Calculated properties

formula	space group	system	method	result	measured
K3MnCrO8	#160	-	r²SCAN	total magnetic moment per atom 0.00 μB/atom	-
ε-iron oxyhydroxide	-	-	r2SCAN+rVV10	V/N 8.1 Å3/atom	volume = 8.19 Å³/atom (diffraction)
Ta3NbC4	#221	-	r²SCAN	V/N 11.1 Å3/atom	-
CaLaV2O6	#155	bands: pbesol, kelvin: 600	PBEsol+DMFT on the frontier bands at 600 K, paramagnetic	Eg from paramagnetic frontier-band DMFT 0.0 eV; effective mass enhancement m*/mb (DFT+DMFT, frontier-band model) 2.5; linear specific heat coefficient γ per mole of formula units from dynamical mean-field theory applied to the frontier bands 28.6 mJ/(mol K²); single-axis long-lived local moment of the paramagnetic phase with the frontier bands treated in DMFT 0.9 Bohr magnetons; single-axis instantaneous local moment (frontier-band DMFT) 1.41 Bohr magnetons	-
ZrSnSe2S	#62	-	HSE06+D3	formation energy from the elements -1.15 eV/atom	-
magnesium sulfide	#223	-	r2SCANh	theoretical min. direct gap 4.14 eV; theoretical density 1.68 g/cm³; E_compound − E_competing phases 126 meV per atom	MgS (cubic, Fm-3m): density = 2.68 g/cm³ (theoretical density)
indium(I) chloride	#62	-	DD-r2SCANH with spin-orbit coupling	theoretical VBM–CBM gap 2.08 eV	-
FeHfI3Cl3	#31	-	r2SCAN+rVV10	V/N 31.8 Å3/atom	-
AgTi6S12	C2/m	-	r²SCAN	V/N 20.3 Å3/atom	-
RbNaP2O6	C2	-	HSE06	theoretical min. direct gap 7.25 eV	-
Lu2CdSnO6	#8	-	r2SCANh	V/N 12.9 Å3/atom	-
Gd2Co6Ni11	R-3m	-	PBE	V/N 12.7 Å3/atom	-